compound; space group; case; functional; result; lab value
NbSi₂C₃; Imm2; -; r²SCAN; "cell parameter a 3.126 Å; lattice constant b 9.756 Å; lattice constant c 4.546 Å; D_calc 4.434 g/cm³; mean nearest-neighbor separation 1.925 Å; minimum atomic pair distance r_min 1.888 Å"; -
Zr2NbMo3N6; P312; Sn substituting for Zr (site 1 of 2), 1 in 6; r²SCAN; "cell parameter a 5.114 Å; lattice constant c 5.833 Å; ⟨d⟩ from the doped site to its 6 NNs 2.504 Å; per-atom volume change ΔV/V0 1.232 %"; -
AgRb₂Br₃Cl; Amm2; Se_Cl, Se doping level: 25%; r²SCAN; "cell parameter a 4.494 Å; lattice constant b 10.55 Å; lattice constant c 10.94 Å; mean nearest-neighbor distance dNN of the dopant site 2.475 Å; per-atom volume change ΔV/V0 1.059 %"; -
FeSi-type RuGe; -; -; HSE06; "cell parameter a 4.827 Å; D_calc 10.26 g/cm³; mean nearest-neighbor separation 2.437 Å; avg. distance from Ge to its 13 NNs 2.783 Å"; a = 4.846 Å (FeSi type, x-ray diffraction)
Ga₃Cu₂La; P6/mmm; Hg_Ga, 1 in every 18 substituted; r²SCAN; "cell parameter a 5.421 Å; lattice constant c 4.106 Å; ⟨d⟩ from the doped site to its 8 NNs 2.734 Å; per-atom volume change ΔV/V0 1.030 %"; -
AlAg₄Au₅; P4/mmm; Tl_Al, 1 in every 4 substituted; r²SCAN; "cell parameter a 2.995 Å; lattice constant c 19.41 Å; ⟨d⟩ from the doped site to its 12 NNs 2.902 Å; per-atom volume change ΔV/V0 1.754 %"; -
Zn₂Pu; Fd3̄m; Hf_Pu, 1 in every 8 substituted; PBEsol; "cell parameter a 7.493 Å; ⟨d⟩ from the doped site to its 16 NNs 3.115 Å; per-atom volume change ΔV/V0 -1.680 %"; -
alpha-AgGaO2; R-3m; -; HSE06; "cell parameter a 3.002 Å; lattice constant c 18.57 Å"; a = 2.991, c = 18.555 Å (3-layer polytype, powder XRD)
Pd3Ni2; C2/c; -; r²SCAN; "cell parameter a 4.658 Å; lattice constant b 13.20 Å; lattice constant c 4.663 Å; D_calc 10.78 g/cm³; mean nearest-neighbor separation 2.581 Å; β angle of the conventional unit cell 110.2 degrees"; -
AgCaF₃; R3c; -; r²SCAN; "cell parameter a 5.986 Å; lattice constant c 14.97 Å"; -
Hf3Zr2SSe9; P3m1; Bi substituting for Se (site 1 of 9), 1 in 36; r²SCAN+D3(BJ); "cell parameter a 3.753 Å; lattice constant c 31.07 Å; ⟨d⟩ from the doped site to its 3 NNs 3.034 Å; per-atom volume change ΔV/V0 0.732 %"; -
AlTi₃C₂ MAX phase; -; Cl_C, 1 in every 16 substituted; r²SCAN; "cell parameter a 3.090 Å; lattice constant c 18.64 Å; ⟨d⟩ from the doped site to its 6 NNs 2.305 Å; per-atom volume change ΔV/V0 1.424 %"; -
Ba2ZnTe2F2; P-4m2; Ca substituting for Zn, 1 in 4; r²SCAN; "cell parameter a 4.457 Å; lattice constant c 9.859 Å; ⟨d⟩ from the doped site to its 4 NNs 2.972 Å; per-atom volume change ΔV/V0 4.281 %"; -
MoNb₂TaGe₈; Pm; Ga_Ge (site 1 of 8), 1 in every 16 substituted; r²SCAN; "cell parameter a 6.469 Å; lattice constant b 3.471 Å; lattice constant c 8.907 Å; ⟨d⟩ from the doped site to its 7 NNs 2.758 Å; per-atom volume change ΔV/V0 0.200 %"; -
U₂O₂Te; I4/mmm; -; PBEsol; "cell parameter a 3.878 Å; lattice constant c 12.15 Å; D_calc 11.55 g/cm³; mean nearest-neighbor separation 2.492 Å; minimum atomic pair distance r_min 2.294 Å"; a = 3.96, c = 12.5 Å (tetragonal)
2H-AlCuO₂; -; Rh_Cu, Rh doping level: 25%; r²SCAN; "cell parameter a 2.824 Å; lattice constant c 11.49 Å; ⟨d⟩ from the doped site to its 2 NNs 2.039 Å; per-atom volume change ΔV/V0 0.249 %"; -